DFT results

r2SCAN run on Nb₄N₅ in No. 87, uniaxial strain ε = +1.5% along [100] (remark: without LO-TO splitting) finished: highest Γ-point phonon frequency = 655 cm^-1
PBEsol run on CaWO₄ in No. 13, ε_biax = -0.8% in the (100) plane (remark: without LO-TO splitting) finished: highest Γ-point phonon frequency = 892 cm^-1 [experiment: unstrained CaWO4 (scheelite, I41/a): highest zone-centre phonon = 912 cm⁻¹ (quoted from earlier observation)]
PBEsol run on Ta₂MoZn in No. 123 (remark: without LO-TO splitting) finished: highest Γ-point phonon frequency = 241 cm^-1
r2SCAN run on TiRh₂In in No. 225 (remark: without LO-TO splitting) finished: highest Γ-point phonon frequency = 206 cm^-1
LDA run on Zn2Ge in Fm-3m, on the lattice of Zn2Si (remark: without LO-TO splitting) finished: highest Γ-point phonon frequency = 199 cm^-1
PET-MAD-S 1.6 (machine-learned potential) run on BaSrMgMoO₆ in No. 216 (remark: without LO-TO splitting) finished: highest Γ-point phonon frequency = 800 cm^-1
r2SCAN run on B3Al3P2Sb4 in P3m1 (remark: without LO-TO splitting) finished: highest Γ-point phonon frequency = 810 cm^-1
r2SCAN run on CuAu-ordered CuAlSe2 in P-4m2 (remark: without LO-TO splitting) finished: highest Γ-point phonon frequency = 390 cm^-1